DFT results

Task: estimate the DFT (PBEsol) result for the (100) facet of barium tin niobium oxide BaSnNb2O8 (space group C2/m, no. 12) (9.0 Å film).
Answer: electron affinity (EA) 4.43 eV

Q: What does HSEsol give for the (11-20) facet of ordered In0.5Al1.5NP (space group P3m1, no. 156) (5.3 Å film)?
A: The electron affinity (EA) is 3.98 eV.

Task: estimate the HSE06 hybrid DFT result for the (100) facet of CuOSeY (space group P4/nmm, no. 129) (5.8 Å film).
Answer: electron affinity (EA) 2.66 eV

Task: estimate the HSE06 hybrid DFT result for the (010) facet of ordered Cs0.2Rb0.8Br (space group Immm, no. 71) (10.4 Å film).
Answer: electron affinity (EA) 1.23 eV

Task: estimate the r2SCAN+rVV10 result for the (0001) facet of GeNiO3 (space group R-3, no. 148) (13.6 Å film).
Answer: electron affinity (EA) 3.49 eV

Q: What does HSE12s give for the (11-20) facet of FLaS (space group P-6m2, no. 187) (16.4 Å film)?
A: The electron affinity (EA) is 3.01 eV.

Task: estimate the HISS+SOC result for the (101) facet of Ba2H2Te (space group I4/mmm, no. 139) (12.4 Å film).
Answer: electron affinity (EA) 0.69 eV

Task: estimate the DFT-LDA result for a sheet of TiMo4S8Se2 (remark: doubtful).
Answer: electron affinity (EA) 5.83 eV

Task: estimate the OFR2 result for the (010) facet of GeO4Sr2 (space group Fddd, no. 70) (13.0 Å film).
Answer: electron affinity (EA) 2.38 eV

Task: estimate the HSE12 result for the (110) facet of OSeZn2 (space group I-42d, no. 122) (7.2 Å film).
Answer: electron affinity (EA) 3.75 eV

Q: What does HSE03 give for the (100) facet of As4GaIn4N (space group I-4, no. 82) (13.6 Å film)?
A: The electron affinity (EA) is 4.12 eV.

Q: What does r2SCAN meta-GGA give for a (001)-oriented film of cesium gold telluride CsAuTe (about 14 Å thick, with K for the outermost Cs)?
A: The electron affinity (EA) is 2.59 eV.

Q: What does vdW-DF3-opt1 give for the (010) surface of SrCaO4 (space group C2/m) (9.5 Å film)?
A: The electron affinity (EA) is 1.71 eV.

Q: What does TM give for the (100) surface of Li2BaAs2 (space group I4/mmm) (13.5 Å film)?
A: The electron affinity (EA) is 2.45 eV.

Task: estimate the r2SCAN meta-GGA result for the (100) surface of Cs2MgBr4 (space group I4/mmm) (13.4 Å film).
Answer: electron affinity (EA) 1.70 eV

Q: What does mTASK give for the (010) facet of ordered PbS0.4Se0.2Te0.4 (space group Imm2, no. 44) (6.2 Å film)?
A: The electron affinity (EA) is 1.89 eV.

Q: What does r2SCAN+rVV10+SOC give for the (11-20) facet of ordered Ba0.5Ca0.5S (space group P63/mmc, no. 194) (8.3 Å film)?
A: The electron affinity (EA) is 1.52 eV.

Q: What does HISS+SOC give for the (100) facet of hafnium nickel aluminum antimonide Hf2Ni2AlSb (space group I-42d, no. 122) (10.5 Å film)?
A: The electron affinity (EA) is 3.96 eV.

Q: What does r2SCAN+D4 give for the (100) facet of Cl2Fr4O (space group I4/mmm, no. 139) (8.7 Å film)?
A: The electron affinity (EA) is 1.44 eV.

Task: estimate the DFT (PBEsol) result for a (100)-oriented film of rubidium sodium manganese fluoride Rb2NaMnF6 (about 12 Å thick, with Cl for the outermost F).
Answer: electron affinity (EA) 4.87 eV

Q: What does DFT (PBEsol) give for the (001) facet of yttrium silver sulfide YAgS2 (space group P-421m, no. 113) (16.3 Å film)?
A: The electron affinity (EA) is 3.73 eV.

Q: What does r2SCAN meta-GGA give for the (010) facet of strontium oxide SrO3 (space group Aea2, no. 41) (12.9 Å film)?
A: The electron affinity (EA) is 1.84 eV.

Task: estimate the HSE06 hybrid DFT result for the (110) surface of LaScAgGa (space group F-43m) (5.1 Å film).
Answer: electron affinity (EA) 2.71 eV

Task: estimate the HSE06 hybrid DFT result for the (100) facet of ordered SrS0.8Se0.2 (space group C2/m, no. 12) (12.3 Å film).
Answer: electron affinity (EA) 2.39 eV

Task: estimate the r2SCAN meta-GGA result for the (100) facet of ordered PbS0.75Se0.25 (space group Pmmn, no. 59) (4.2 Å film).
Answer: electron affinity (EA) 2.98 eV

Q: What does r2SCAN meta-GGA give for the (100) facet of ClNaO2 (space group C2/c, no. 15) (11.6 Å film)?
A: The electron affinity (EA) is 2.38 eV.

Q: What does HSE06+D3 give for a two-dimensional crystal of HfPt2S3Se3 (space group Cm, no. 8) (2 layers) (remark: doubtful)?
A: The electron affinity (EA) is 4.80 eV.

Q: What does r2SCAN+rVV10 give for a two-dimensional crystal of tin oxide Sn3O4 (space group P21/c, no. 14) (1 layer)?
A: The electron affinity (EA) is 2.43 eV.

Q: What does HSE06 hybrid DFT give for the (100) facet of Cl2F2Fr2Hg (space group I4/mmm, no. 139) (7.4 Å film)?
A: The electron affinity (EA) is 2.74 eV.

Q: What does r2SCAN meta-GGA give for the (0001) facet of cesium thorium iodide Cs2ThI6 (space group P-3m1, no. 164) (6.8 Å film)?
A: The electron affinity (EA) is 2.62 eV.

Q: What does DFT-LDA give for the (10-10) surface of SrTe (space group P63/mmc) (4.0 Å film)?
A: The electron affinity (EA) is 3.13 eV.
In experiments on SrTe (Fm-3m), the electron affinity is 2.4 eV (temperature dependence of conductivity and thermionic emission).

Q: What does HSE06 hybrid DFT give for the (110) surface of Cs2RuCl6 (space group Fm-3m) (14.3 Å film)?
A: The electron affinity (EA) is 5.40 eV.